DFT results

When W substituting for Ta in TaTi3Si4 in Pmmm (1 in 4) is calculated with revTPSS, the density of states within about 0.4 eV of the Fermi level is 0.579 states/eV per atom. We ran r2SCAN on Fe₃Mn₃PSb₂ in #174 and found that its density of states within about 0.4 eV of the Fermi level is 0.549 states/eV per atom, its spin polarisation near the Fermi level is -12.43 % and its largest spin moment on one atom is 3.452 μB. When CsCl-type CaTl in #221 is calculated with r2SCAN, the density of states within about 0.4 eV of the Fermi level is 0.458 states/eV per atom. When O-site F (F_O) (site 2 of 2) in Ir₄KO₈ in #87 (12.5% F doping) is calculated with SCAN, the density of states within about 0.4 eV of the Fermi level is 0.418 states/eV per atom. We ran LDA on La3GaBr3 in Pm-3m and found that its density of states within about 0.4 eV of the Fermi level is 0.306 states/eV per atom. We ran PBEsol on ordered Ta₀.₅Nb₀.₅N in #187 and found that its density of states within about 0.4 eV of the Fermi level is 0.193 states/eV per atom. When 2H-barium cobaltate in #194 is calculated with PBEsol, the density of states within about 0.4 eV of the Fermi level is 0.448 states/eV per atom, the spin polarisation near the Fermi level is -70.94 % and the largest spin moment on one atom is 0.773 μB. Experimentally, it has an ordered moment of 0.53 μB (hexagonal, chains of face-sharing CoO6 octahedra, for Co, neutron powder diffraction). When Co₆GeSi₅Ti in #187 is calculated with LDA (VWN), the density of states within about 0.4 eV of the Fermi level is 0.676 states/eV per atom. When P substituting for Ge in GeSi4C in P3m1 (1 in 4) is calculated with r2SCAN, the density of states within about 0.4 eV of the Fermi level is 0.136 states/eV per atom. We ran PBEsol on HfTiN2 in P-6m2 and found that its density of states within about 0.4 eV of the Fermi level is 0.273 states/eV per atom. We ran optB88-vdW on Pt3S2Se4 in P3m1 and found that its density of states within about 0.4 eV of the Fermi level is 0.207 states/eV per atom. We ran PBE on a neutral native Si interstitial (Siᵢ) in C₂SiW in #186 (simulation box of 32 atoms) and found that its density of states within about 0.4 eV of the Fermi level is 0.353 states/eV per atom. We ran PBE on a neutral S-on-Se antisite defect (S_Se) (site 1 of 2) in Pt₃S₃Se₂Te in #8 (simulation box of 27 atoms) (remark: doubtful) and found that its density of states within about 0.4 eV of the Fermi level is 0.231 states/eV per atom. We ran PBE+rVV10L on Pt₂S₂SeTe in #6 and found that its density of states within about 0.4 eV of the Fermi level is 0.248 states/eV per atom. We ran PW91 on AsGa₃Sb₂ in #156 (remark: doubtful) and found that its density of states within about 0.4 eV of the Fermi level is 0.057 states/eV per atom. When a neutral Hf vacancy (V_Hf) in CHfN₂Zr₂ in #156 (simulation box of 24 atoms) is calculated with PBE, the density of states within about 0.4 eV of the Fermi level is 0.191 states/eV per atom.